Computed values

- Al₃CoSc₃Ge₂ [P-62m]: PET-OMat-S (machine-learned potential) minimum optical phonon frequency ω_min at the Γ point (imaginary modes negative) 160.5 cm-1
- lithium nitride [P6/mmm], (0001) biaxial strain, ε = +2.4%: GGA-PBEsol volume per atom 11 Å³ per atom [experiment: unstrained Li3N (P6/mmm): volume 11.36 Å³/atom (diffraction)]
- AlNi₄Ca₄ [C2/m], (010) biaxial strain, ε = +0.75%: HSE calculated band gap 0.0 eV
- PtSrO₃ [P6₃22]: MACE-MPA-0 (machine-learned potential) volume per atom 16 Å³ per atom
- NiPdScCd [F-43m]: r²SCAN bulk modulus B 125 GPa
- Ir₂Cd₂RbKCl₁₂ [C2], +2% uniaxial strain parallel to [100]: r²SCAN first-shell Rb bond distance (max.) 3.291 Å
- AuAgBr5 [C2/m], -0.8% biaxial strain in the (100) plane: EV93 density of states N(E) averaged over approximately EF ± 0.2 eV 0.277 states/eV per atom
- VP4 [C2/c], +1% biaxial strain in the (100) plane: GGA-PBEsol calculated band gap 0.0 eV
- Pt₃Co₄Mn₃ [P3m1]: vdW-DF2 (remark: doubtful: the run may have ended in a false, metastable or unconverged electronic or spin state) volume per atom 14 Å³ per atom
- ScPd [Cmmm]: HSE12s density of states N(E) averaged over approximately EF ± 0.4 eV 0.504 states/eV per atom
- YCuP2Se6 [P-31c]: B3LYP calculated band gap 2.3 eV
- AlLiC [P6₃/mmc]: GGA-PBEsol volume per atom 12 Å³ per atom
- ReWSe4 [P-3m1]: LDA density of states N(E) averaged over approximately EF ± 0.4 eV 0.548 states/eV per atom
- Fe₂Sr₃O₄F₂ [I4/mmm]: PBEsol+DMFT largest persistent d-electron local moment in the paramagnet 3.795 μ_B, instantaneous d-shell moment (maximum over sites) 3.837 μ_B
- Zr6C [P-31m]: PET-OMAD-S (machine-learned potential) bulk modulus B 92 GPa
- full-Heusler AlFeCo₂: r²SCAN density of states N(E) averaged over approximately EF ± 0.2 eV 0.381 states/eV per atom, average Fermi velocity 4.926 10⁵ m/s, DOS spin polarization near EF -9.44 %, largest local spin magnetic moment μ_spin 3.058 μ_B [experiment: CoFe0.5Al0.5 (Pm-3m): ordered moment 2.68 μB (film, 10 nm, for Fe, 300 K, XMCD sum rules)]
- manganese diboride [R-3m]: r²SCAN volume per atom 8 Å³ per atom [experiment: MnB2 (P6/mmm): volume 7.92 Å³/atom (diffraction)]
- Ni5Si [Cmmm], -0.8% biaxial strain in the (001) plane: PET-OMat-S (machine-learned potential) energy relative to the unstrained structure 1.050 meV/atom, mean biaxial stress (tension positive) -2.002 GPa
- RhFe₇Re₄Si₄ [P-43m]: GGA-PBEsol total magnetic moment per atom 0.6 μB/atom
- AsTe [Fm-3m], -1% uniaxial strain parallel to [001]: HISS+SOC density of states N(E) averaged over approximately EF ± 0.2 eV 0.442 states/eV per atom, average Fermi velocity 16.46 10⁵ m/s, energy relative to the unstrained structure 1.108 meV/atom, axial stress under uniaxial loading (tensile positive) -1.518 GPa
- Co₇Mn [P-6m2]: HSEsol calculated band gap 0.0 eV
- MnFe2Pd2Ni7 [Pmm2]: MACE-MPA-0 (machine-learned potential) volume per atom 12 Å³ per atom
- ilmenite-type ZnSnO3 [R-3], at 10 GPa: MS2 calculated direct band gap 2.071 eV [experiment: ZnSnO3 (R-3) at ambient pressure: band gap 3.7 eV (powder, optical absorption)]
- Mg4Au3Sb [I4/mmm]: GGA-PBEsol volume per atom 19 Å³ per atom